DFT results

formula; symmetry; case; functional; remark; result; experimental value
rhombohedral diantimony tritelluride; R-3m; +3.6% shear strain between [11-20] and [0001]; BEEF-vdW; -; lowest optical phonon at the zone centre (negative if imaginary) 41.30 cm⁻¹; -
CuIr3; P4/mmm; -; DFT-PBEsol; without LO-TO splitting; highest zone-center phonon 240 cm-1; -
ZnBeS2; P-4m2; -1.5% uniaxial strain along [001]; DFT-r2SCAN; -; "energy relative to the unstrained cell 1.108 meV/atom; uniaxial stress, positive in tension -1.357 GPa"; -
CdSrRb2As2; P-4m2; -; r2SCANh; -; calculated band gap 1.29 eV; -
Al2Ti6O; Fm-3m; -; DFT-HSE06; -; "shear modulus (Hill average) 75.16 GPa; Young's modulus (Hill average) 192.8 GPa; elastic constant C11 199.0 GPa; elastic constant C12 122.0 GPa; elastic constant C44 117.4 GPa; Poisson's ratio (Hill average) 0.282"; -
GaMoNbTi; P4mm; -; AM05; -; "density of states within about 0.2 eV of the Fermi level 0.428 states/eV per atom; mean Fermi velocity 3.315 10⁵ m/s"; -
15R-carborundum; R3m; -; non-SCC DFTB (tight binding); without LO-TO splitting; highest zone-center phonon 802 cm-1; highest zone-centre phonon = 965 cm⁻¹ (15R, Raman)
CoCa3C4; C2/m; -0.5% biaxial strain in the (100) plane; DFT-r2SCAN; -; "density of states within about 0.2 eV of the Fermi level 0.306 states/eV per atom; energy relative to the unstrained cell 0.192 meV/atom; mean in-plane stress, positive in tension -0.434 GPa"; -
Al2GaPAs2; I-4m2; -; HSE06@PBE; -; calculated band gap 2.05 eV; -
zincblende magnesium telluride; -; +0.8% biaxial strain in the (001) plane; TASK; -; calculated smallest direct gap 4.638 eV; unstrained MgTe (F-43m): band gap = 3.5 eV (quoted in the Experimental column of Table 1)
IrLaH6; R-3m; -1.2% biaxial strain in the (11-20) plane; r2SCAN+D3(BJ); -; static dielectric constant 23.6; -
magnesium metavanadate (MgV2O6); C2/m; -; DFT-HSE06; -; calculated smallest direct gap 4.294 eV; -
tetragonal barium dioxide; -; -3% biaxial strain in the (110) plane; DFT-HSE06; -; "calculated smallest direct gap 3.724 eV; energy relative to the unstrained cell 16.41 meV/atom; mean in-plane stress, positive in tension -5.491 GPa"; -
Ga2SrGe2; P-3m1; -; DFT (LDA); -; formation energy -0.37 eV/atom; -
NaLi2Se3S6; Imm2; -; PBEsol+D3(BJ); doubtful: it includes the strain energy of another functional's geometry; formation energy -0.50 eV/atom; -
CaBa3; Pm-3m; -; DFT-r2SCAN; -; "density of states within about 0.2 eV of the Fermi level 1.625 states/eV per atom; mean Fermi velocity 1.922 10⁵ m/s; Drude plasma energy (mean over directions) 1.918 eV; resistivity times mean free path, ρλ (mean over directions) 40.14 10⁻¹⁶ Ω m²"; -
Zr3STe5; P3m1; -; r2SCAN+rVV10; -; "density of states within about 0.2 eV of the Fermi level 0.199 states/eV per atom; shear modulus (Hill average) 19.85 GPa; Young's modulus (Hill average) 48.29 GPa; elastic constant C11 81.60 GPa; elastic constant C12 17.43 GPa; elastic constant C13 10.71 GPa"; -
YSAt; P21/m; -; DFT-HSE06; doubtful; hole mass (harmonic mean over directions) 0.542 m_e; -
Rh3Hf2Y; P4/mmm; -; HSEsol; -; volume 17.8 Å³/atom; -
PbBrI; R-3m; -1% biaxial strain in the (0001) plane; PET-OMAD-S+D3(BJ) (machine-learned potential); -; "energy relative to the unstrained cell 0.442 meV/atom; mean in-plane stress, positive in tension -0.208 GPa"; -
MgSiS3; R-3; -; rVV10; -; volume 18.3 Å³/atom; -
HgCs2Te2; I4/mmm; -; DFT-PBEsol; -; "hole mass (harmonic mean over directions) 0.866 m_e; median energy of the optical transitions 4.364 eV"; -
Cu5Zr; P6/mmm; -; DFT-PBEsol; -; "density of states within about 0.2 eV of the Fermi level 0.861 states/eV per atom; Drude plasma energy (mean over directions) 4.494 eV; Drude plasma energy (in the basal plane) 4.178 eV; Drude plasma energy (along c) 5.067 eV; resistivity times mean free path, ρλ (mean over directions) 8.660 10⁻¹⁶ Ω m²; resistivity times mean free path, ρλ (in the basal plane) 9.734 10⁻¹⁶ Ω m²"; -
Mg2BaS3; Immm; -; PET-OMat-S (machine-learned potential); -; volume 23.5 Å³/atom; -